DFT results

Cd$_6$S$_3$Se$_2$Te in Cm by Stillinger-Weber (force field) -> G$_H$ 32.69 GPa, Young's modulus (Voigt–Reuss–Hill average) 81.83 GPa
TiPtSi in Pnma by DFT (PBEsol) -> G$_H$ 105.4 GPa, Young's modulus (Voigt–Reuss–Hill average) 270.0 GPa
Cd$_2$STe in R3m by DFT (r2SCAN) -> G$_H$ 15.26 GPa, Young's modulus (Voigt–Reuss–Hill average) 40.95 GPa, C$_{11}$ 65.82 GPa, C$_{12}$ 29.25 GPa, C$_{13}$ 29.61 GPa
MgZn$_6$O$_7$ in C2/m by MACE-MPA-0+D3(BJ) (machine-learned potential) -> G$_H$ 75.91 GPa, Young's modulus (Voigt–Reuss–Hill average) 200.7 GPa, Poisson's ratio ν$_H$ in the Hill approximation 0.322, aggregate compressional wave velocity V$_P$ 6.750 km s⁻¹, aggregate shear-wave velocity V$_S$ 3.458 km s⁻¹, θ$_D$ from elastic constants 537.5 K
InGaAlP$_3$ in Imm2 by GFN1-xTB (tight binding) -> G$_H$ 33.66 GPa, Young's modulus (Voigt–Reuss–Hill average) 87.37 GPa, Poisson's ratio ν$_H$ in the Hill approximation 0.298, Vickers hardness (empirical model) 5.083 GPa, aggregate compressional wave velocity V$_P$ 5.665 km s⁻¹, aggregate shear-wave velocity V$_S$ 3.040 km s⁻¹
cubic PbTiO$_3$ by DFT (PBE) -> G$_H$ 90.84 GPa, Young's modulus (Voigt–Reuss–Hill average) 232.0 GPa, C$_{11}$ 284.4 GPa, C$_{12}$ 118.0 GPa, C$_{44}$ 96.30 GPa [observed: C11 = 234 GPa (cubic paraelectric, 783 K), C44 = 62 GPa (cubic paraelectric, 783 K); PbTiO3 (P4mm): Young's modulus = 81 GPa (298 K)]
Mo$_2$Pd$_3$ in Cmcm by EAM (force field) -> G$_H$ 28.25 GPa, Young's modulus (Voigt–Reuss–Hill average) 79.65 GPa, maximum zone-centre phonon frequency ω$_{max}$ of the modelled cell 191.2 1/cm, Poisson's ratio ν$_H$ in the Hill approximation 0.410, aggregate compressional wave velocity V$_P$ 4.189 km s⁻¹, aggregate shear-wave velocity V$_S$ 1.637 km s⁻¹
Co$_2$NiCu in P$\bar{6}$m2 by EAM (force field) -> G$_H$ 65.94 GPa, Young's modulus (Voigt–Reuss–Hill average) 173.6 GPa, C$_{11}$ 262.9 GPa, C$_{12}$ 135.2 GPa, C$_{13}$ 85.31 GPa, C$_{33}$ 282.8 GPa
MgHg$_2$S$_3$ in Pmn2$_1$ by PET-OMAD-S (machine-learned potential) -> G$_H$ 15.34 GPa, Young's modulus (Voigt–Reuss–Hill average) 42.23 GPa, Poisson's ratio ν$_H$ in the Hill approximation 0.376, aggregate compressional wave velocity V$_P$ 3.607 km s⁻¹, aggregate shear-wave velocity V$_S$ 1.607 km s⁻¹, θ$_D$ from elastic constants 186.4 K
GaB4P4As in R3m by SevenNet-0 (machine-learned potential) -> G$_H$ 48.88 GPa, Young's modulus (Voigt–Reuss–Hill average) 129.6 GPa, C$_{11}$ 191.6 GPa, C$_{12}$ 87.68 GPa, C$_{13}$ 85.51 GPa, C$_{33}$ 219.4 GPa
SnZnO$_2$ in C2/m by MACE-MPA-0 (machine-learned potential) -> G$_H$ 23.61 GPa, Young's modulus (Voigt–Reuss–Hill average) 63.46 GPa, Poisson's ratio ν$_H$ in the Hill approximation 0.344, aggregate compressional wave velocity V$_P$ 3.945 km s⁻¹, aggregate shear-wave velocity V$_S$ 1.923 km s⁻¹, θ$_D$ from elastic constants 266.5 K
NaCl-type SnS by DFT (r2SCAN) -> G$_H$ 33.65 GPa, Young's modulus (Voigt–Reuss–Hill average) 84.80 GPa, relative energy E$_{rel}$ (reference: Pnma structure) 92.95 meV atom⁻¹, Poisson's ratio ν$_H$ in the Hill approximation 0.260, aggregate compressional wave velocity V$_P$ 4.502 km s⁻¹, aggregate shear-wave velocity V$_S$ 2.563 km s⁻¹ [observed: SnS (Pnma): shear modulus = 14.5 GPa (ultrasonic pulse echo), Young's modulus = 39.6 GPa (ultrasonic pulse echo), Poisson's ratio = 0.251 (polycrystal, 97% dense, ultrasonic longitudinal and transverse speeds), longitudinal speed of sound = 3715 m/s (ultrasonic pulse echo), transverse speed of sound = 1701 m/s (ultrasonic pulse echo)]
YAlSi$_2$O$_7$ in C2 by SevenNet-l3i5 (machine-learned potential) -> G$_H$ 69.52 GPa, Young's modulus (Voigt–Reuss–Hill average) 181.2 GPa, Poisson's ratio ν$_H$ in the Hill approximation 0.303, aggregate compressional wave velocity V$_P$ 8.041 km s⁻¹, aggregate shear-wave velocity V$_S$ 4.273 km s⁻¹, θ$_D$ from elastic constants 634.2 K
Al$_4$HfZrC$_5$ in R3m by SevenNet-l3i5 (machine-learned potential) -> G$_H$ 124.4 GPa, Young's modulus (Voigt–Reuss–Hill average) 301.9 GPa, C$_{11}$ 350.9 GPa, C$_{12}$ 105.6 GPa, C$_{13}$ 77.66 GPa, C$_{33}$ 357.4 GPa
TiGe in F$\bar{4}$3m, constrained to the PbGe lattice by DFT (r2SCAN) -> G$_H$ 10.89 GPa, Young's modulus (Voigt–Reuss–Hill average) 27.27 GPa, C$_{11}$ 29.66 GPa, C$_{12}$ 12.68 GPa, C$_{44}$ 12.87 GPa
Mg$_6$SSe$_5$ in R3 by SevenNet-l3i5 (machine-learned potential) -> G$_H$ 17.68 GPa, Young's modulus (Voigt–Reuss–Hill average) 47.04 GPa, C$_{11}$ 71.83 GPa, C$_{12}$ 37.23 GPa, C$_{13}$ 31.22 GPa, C$_{33}$ 74.16 GPa